Simulation summary

1. NaMn2F5 (space group Cmcm): r2SCAN+U average volume per atom 14.8 Å^3/atom
2. Ti3ZnC (space group No. 221): DFT-r2SCAN average volume per atom 14.3 Å^3/atom
3. W2Re3Co3B4 (space group No. 6): DFT-r2SCAN average volume per atom 10.5 Å^3/atom
4. Li4MnN5 (space group No. 147): DFT-PBE average volume per atom 13.3 Å^3/atom
5. FeThN2 (space group No. 123), NM calculation: DFT-r2SCAN average volume per atom 12.4 Å^3/atom
6. NbKrIBr4 (space group No. 2): r2SCAN+rVV10 average volume per atom 34.1 Å^3/atom
7. ordered Hg0.75Cd0.25Sb (space group No. 4), NM calculation: DFT-r2SCAN average volume per atom 30.0 Å^3/atom
8. Li3V2O5 (space group No. 12): r2SCAN+U average volume per atom 8.5 Å^3/atom
9. KBF4 (space group R3m): DFT-PBE average volume per atom 15.4 Å^3/atom [expt.: KBF4 (Pnma): volume = 11.61 Å³/atom (diffraction)]
10. YAlSi (space group No. 63): DFT-r2SCAN average volume per atom 19.6 Å^3/atom [expt.: volume = 19.57 Å³/atom (diffraction)]
11. VO2F (space group No. 19): r2SCAN+rVV10 average volume per atom 11.8 Å^3/atom
12. Si3O4(OH)4 (space group No. 5): r2SCAN+rVV10 average volume per atom 11.2 Å^3/atom
13. CsAgSc2S4 (space group No. 166): r2SCAN+rVV10 average volume per atom 22.2 Å^3/atom
14. BaSrI4 (space group Pmc21): r2SCAN+rVV10 average volume per atom 40.0 Å^3/atom
15. Pt5Ga2Si (space group Pbam): DFT-PBE average volume per atom 15.2 Å^3/atom
16. NaLi2Sb (space group No. 225): r2SCAN+rVV10 average volume per atom 19.5 Å^3/atom
17. Mg2Hf7Os3Rh6 (space group No. 164): DFT-PBE average volume per atom 16.9 Å^3/atom
18. NaBa2LaSi2O8 (space group No. 164): DFT-HSE06 average volume per atom 14.1 Å^3/atom
19. Na5ZnSiP (space group No. 25): LAK average volume per atom 20.9 Å^3/atom
20. Fe3ZnB2 (space group No. 12): DFT-r2SCAN average volume per atom 9.6 Å^3/atom
21. LiCaSb (space group No. 216): DFT-r2SCAN average volume per atom 29.9 Å^3/atom
22. Cs4TlSbCl12 (space group No. 123): r2SCAN+rVV10 average volume per atom 30.4 Å^3/atom
23. FrCs4AgBi2 (space group R-3m): r2SCAN+rVV10 average volume per atom 47.1 Å^3/atom
24. CsCr5Te2S6 (space group No. 12): DFT-PBE average volume per atom 21.1 Å^3/atom
25. NiBi3 (space group No. 62): DFT-r2SCAN average volume per atom 27.6 Å^3/atom
26. TmPt2Cd (space group Fm-3m): DFT-PBE average volume per atom 19.0 Å^3/atom
27. AcHCl2 (space group No. 194): rev-vdW-DF2 average volume per atom 24.4 Å^3/atom
28. CeCdF6 (space group Pmn21): DFT-r2SCAN average volume per atom 12.8 Å^3/atom
29. Fe7O10 (space group No. 12): r2SCAN+U average volume per atom 11.1 Å^3/atom
30. YIrSn (space group Pnma): DFT-r2SCAN average volume per atom 21.2 Å^3/atom
31. Sr4As2O (space group No. 139): DFT-r2SCAN average volume per atom 27.5 Å^3/atom
32. CaAl3GeS5 (space group No. 164): DFT-r2SCAN average volume per atom 22.7 Å^3/atom